Computed values

1. CaSn2ZnS4 [P4mm, No. 99], at 2 GPa: r2SCAN+rVV10 cell parameter a 4.785 Å, unit cell dimension c 7.679 Å, mass density 4.449 g/cc, average nearest-neighbor distance ⟨d_NN⟩ 2.583 Å, mean first-shell distance ⟨R⟩ for the S site 2.607 Å
2. Mg3S2Se [P-3m1, No. 164]: LDA cell parameter a 3.692 Å, unit cell dimension c 9.045 Å, mass density 3.359 g/cc, average nearest-neighbor distance ⟨d_NN⟩ 2.599 Å, shortest center-to-vertex distance in the Se coordination polyhedron 2.659 Å, longest Se–neighbour distance in the first coordination sphere 2.659 Å
3. In7P5As2 [R3m, No. 160], +1.5% equibiaxial strain in (0001): PBE atomic volume 28 A^3/atom
4. TaWMo [Amm2]: r²SCAN mean density of states in a window of roughly ±0.2 eV centred on E_F 0.443 states/eV per atom
5. Pb3SeO6 [Cmcm, No. 63]: r²SCAN calculated lowest direct bandgap 2.414 eV
6. La2CuAl [P4/mmm]: vdW-DF-cx formation energy -0.2 eV per atom
7. CuSn4As3 [P-6m2, No. 187]: PET-OMAD-S (machine-learned potential) atomic volume 23 A^3/atom
8. V4CrN5 [I4/m, No. 87]: PBEsol mean density of states in a window of roughly ±0.2 eV centred on E_F 0.752 states/eV per atom, spin polarization around the Fermi energy -15.10 %, maximum site-projected spin moment 1.800 Bohr magnetons
9. NiAg2Cu4 [I4mm, No. 107], at 4 GPa: vdW-DF-cx atomic volume 13 A^3/atom
10. titanium monoselenide (TiSe) [P63/mmc, No. 194], -1.2% equibiaxial strain in (0001): r2SCAN+rVV10 calculated band-gap energy 0.0 eV
11. 1T'-molybdenum ditelluride: rev-vdW-DF2 mean density of states in a window of roughly ±0.4 eV centred on E_F 0.367 states/eV per atom
12. Cd2SeTe [R-3m]: PBEsol atomic volume 25 A^3/atom
13. W4Mo3N7 [P-6m2], +2.4% biaxial strain in the (11-20) plane: PBE mean density of states in a window of roughly ±0.4 eV centred on E_F 0.582 states/eV per atom
14. MgZn2O3 [P3m1, No. 156], -2% equibiaxial strain in (0001): PBEsol cell parameter a 3.187 Å, unit cell dimension c 15.79 Å, mass density 4.854 g/cc, average nearest-neighbor distance ⟨d_NN⟩ 1.956 Å, shortest center-to-vertex distance in the Zn coordination polyhedron 1.959 Å, longest Zn–neighbour distance in the first coordination sphere 1.968 Å
15. IrCu2 [I4/mmm, No. 139], -1% equibiaxial strain in (110): PBEsol mean density of states in a window of roughly ±0.2 eV centred on E_F 0.903 states/eV per atom, mean Fermi velocity ⟨v_F⟩ 3.729 10⁵ m/s, strain energy 2.596 meV/atom
16. Hf2RuNiSi2 [R-3m], at 3 GPa: LDA cell parameter a 3.899 Å, unit cell dimension c 22.28 Å, mass density 9.731 g/cc, average nearest-neighbor distance ⟨d_NN⟩ 2.467 Å, shortest center-to-vertex distance in the Ni coordination polyhedron 2.396 Å, longest Ni–neighbour distance in the first coordination sphere 2.539 Å
17. Fe2Co3Pt3 [P-4m2, No. 115], under uniaxial strain of +2.4% in the [001] direction, other dimensions fixed: PBEsol mean density of states in a window of roughly ±0.2 eV centred on E_F 0.861 states/eV per atom, spin polarization around the Fermi energy -58.82 %, maximum site-projected spin moment 3.050 Bohr magnetons
18. WSTe [P-3m1, No. 164], (0001) in-plane biaxial strain of -2.25%, no out-of-plane cell relaxation: PBE+D3(BJ) calculated lowest direct bandgap 1.419 eV
19. NbSiC2 [P3m1, No. 156]: PBE cell parameter a 3.222 Å, unit cell dimension c 16.53 Å, mass density 4.861 g/cc, average nearest-neighbor distance ⟨d_NN⟩ 1.969 Å, shortest center-to-vertex distance in the C coordination polyhedron 1.900 Å, longest C–neighbour distance in the first coordination sphere 2.165 Å
20. CdZn2O3 [I-4m2], +1.5% biaxial strain in the (001) plane: PBEsol strain energy 1.264 meV/atom, mean in-plane stress σ_∥ (positive = tensile) 1.042 GPa
21. BaSc2SnO6 [P4/mmm, No. 123]: rigid-ion Morse (force field) (remark: without LO-TO splitting) ω_max(Γ) 934 cm^-1
22. InAlNSb [R3m, No. 160]: PBEsol mean density of states in a window of roughly ±0.2 eV centred on E_F 0.242 states/eV per atom
23. ScAgBr4 [P2/m, No. 10]: PET-OMat-S+D3(BJ) (machine-learned potential) (remark: without LO-TO splitting) ω_max(Γ) 262 cm^-1
24. BaBiO2Br [I4mm]: SevenNet-l3i5 (machine-learned potential) atomic volume 24 A^3/atom
25. La11MnNi3Ge6 [Cm, No. 8]: PBE formation energy -0.6 eV per atom
26. KTiAsCl2 [P-6m2, No. 187]: PET-OMat-S (machine-learned potential) min. optical phonon freq. at Γ (imag. as negative) 73.38 cm^-1
27. CsCl-type RuSc: LDA (remark: without LO-TO splitting) ω_max(Γ) 224 cm^-1
28. cadmium chloride (CdCl2) [P-3m1, No. 164]: PBE0@PBE calculated lowest direct bandgap 5.713 eV [observed: CdCl2 (R-3m): band gap 6.4 eV (single crystal, near-normal-incidence reflectance)]
29. hafnium(IV) nitride (Hf3N4) [I-43d, No. 220], (001) in-plane biaxial strain of +2.4%, no out-of-plane cell relaxation: PBEsol calculated band-gap energy 1.7 eV [observed: unstrained Hf3N4 (cubic Th3P4 type, I-43d): band gap 1.8 eV (nearly direct; spectroscopy combined with theory, soft X-ray spectroscopy)]
30. Pt2CdCoO4 [P2/m, No. 10]: r²SCAN calculated band-gap energy 0.0 eV
31. MoP [P-6m2], -1.6% uniaxial strain along [0001]: r²SCAN atomic volume 14 A^3/atom [observed: unstrained MoP (P-6m2): volume 14.35 Å³/atom (diffraction)]
32. W3MoS7Te, two-dimensional (2D) nanosheet, strained +1.2% along both in-plane axes: PW91 orientationally averaged effective hole mass (harmonic average) 2.216 m₀